Computed values

NbVO5 (Cc), +1.5% uniaxial strain along [001]; PBE; unit-cell edge length a 12.39 Å; cell parameter along the b axis 4.826 Å; unit-cell edge length c 5.673 Å; calculated density 4.515 g/cm^3; average nearest-neighbor distance 1.782 Å; shortest Nb nearest-neighbour distance 1.823 Å
FeCo₃Ge₂O₈ (C2/m); PBE+U; unit-cell edge length a 10.45 Å; cell parameter along the b axis 11.95 Å; unit-cell edge length c 5.952 Å; angle β between the conventional lattice vectors a and c 124.7 °
Hf₂Ni₂GeSi₃ (Pm), under uniaxial strain of -1% in the [100] direction; PBE; unit-cell edge length a 5.473 Å; cell parameter along the b axis 3.715 Å; unit-cell edge length c 6.444 Å; calculated density 8.000 g/cm^3; average nearest-neighbor distance 2.428 Å; shortest Si nearest-neighbour distance 2.308 Å
Pt₃PdGeSi₃ (Pm), under biaxial strain of -1% in the (100) plane; PBE; unit-cell edge length a 5.749 Å; cell parameter along the b axis 3.585 Å; unit-cell edge length c 6.039 Å; calculated density 11.32 g/cm^3; average nearest-neighbor distance 2.461 Å; shortest Ge nearest-neighbour distance 2.520 Å
GaAlN2 (P3m1), +1.5% biaxial strain in the (0001) plane; PBE; unit-cell edge length a 3.221 Å; unit-cell edge length c 15.29 Å; calculated density 4.523 g/cm^3; average nearest-neighbor distance 1.936 Å; shortest Al nearest-neighbour distance 1.909 Å; longest Al bond length in the first coordination shell 1.943 Å
B1 AlN, under biaxial strain of -1% in the (111) plane; PBEsol; unit-cell edge length a 4.020 Å; calculated density 4.191 g/cm^3; average nearest-neighbor distance 2.010 Å; shortest Al nearest-neighbour distance 2.010 Å; longest Al bond length in the first coordination shell 2.010 Å; strain perpendicular to the (111) plane 0.167 % [experiment: unstrained AlN (Fm-3m): a = 4.045 Å (powder); unstrained AlN (wurtzite, P63mc): density 3.26 g/cm³ (300 K)]
RuCo₅ (P2/m), under uniaxial strain of +1% in the [010] direction; PBE; unit-cell edge length a 4.378 Å; cell parameter along the b axis 2.554 Å; unit-cell edge length c 6.179 Å; calculated density 9.510 g/cm^3; average nearest-neighbor distance 2.491 Å; shortest Co nearest-neighbour distance 2.465 Å
BaCuF₄ (Cmc2₁); PBEsol; unit-cell edge length a 4.344 Å; cell parameter along the b axis 13.96 Å; unit-cell edge length c 5.579 Å; calculated density 5.437 g/cm^3; average nearest-neighbor distance 2.089 Å; shortest Cu nearest-neighbour distance 1.923 Å [experiment: a = 4.476, b = 13.972, c = 5.551 Å (on the paper's own axes)]
Zr₂Ti₂Si₃Ge (Pm), under biaxial strain of -1.2% in the (100) plane; PBE; unit-cell edge length a 5.250 Å; cell parameter along the b axis 3.664 Å; unit-cell edge length c 7.306 Å; calculated density 5.471 g/cm^3; average nearest-neighbor distance 2.547 Å; shortest Si nearest-neighbour distance 2.415 Å
Mg2Cd4Se3Te3 (P3m1), -1.6% uniaxial strain along [11-20]; PBEsol; unit-cell edge length a 4.425 Å; unit-cell edge length c 21.69 Å; calculated density 5.107 g/cm^3; average nearest-neighbor distance 2.654 Å; shortest Te nearest-neighbour distance 2.741 Å; longest Te bond length in the first coordination shell 2.805 Å
Al3AsSb2 (P-4m2), +1.5% uniaxial strain along [001]; PBE; unit-cell edge length a 4.273 Å; unit-cell edge length c 18.44 Å; calculated density 3.939 g/cm^3; average nearest-neighbor distance 2.611 Å; shortest As nearest-neighbour distance 2.546 Å; longest As bond length in the first coordination shell 2.547 Å
Ti₂CrN₃ (P-3m1); PBE; unit-cell edge length a 2.999 Å; unit-cell edge length c 7.181 Å; calculated density 5.633 g/cm^3; average nearest-neighbor distance 2.097 Å; shortest Ti nearest-neighbour distance 2.119 Å; longest Ti bond length in the first coordination shell 2.122 Å